First-principles data

compound & space group & method & heat of formation [eV atom⁻¹] & measured \\
\hline
3R-CuFeO₂ & - & r2SCAN+U+rVV10 & -1.26 & formation enthalpy -512.9 kJ/mol (298 K, Kubaschewski's thermochemical tables) \\
tetragonal MnTi₃N₄ & No. 123 & r2SCAN meta-GGA & -1.60 & - \\
CmTlPb2Po4 & I-4m2 & r2SCAN meta-GGA & -0.59 & - \\
TlVI4 & I41/a & r2SCAN+U+rVV10 & -0.53 & - \\
cubic Ti₃Cd & No. 221 & r2SCAN meta-GGA & 0.01 & - \\
rhombohedral AuCrO₂ & No. 166 & DFT (PBEsol) & -1.29 & - \\
trigonal SrTiTeO₆ & No. 149 & r2SCAN meta-GGA & -2.46 & - \\
MgV2O6 & C2/m & DFT (PBE) & -2.47 & - \\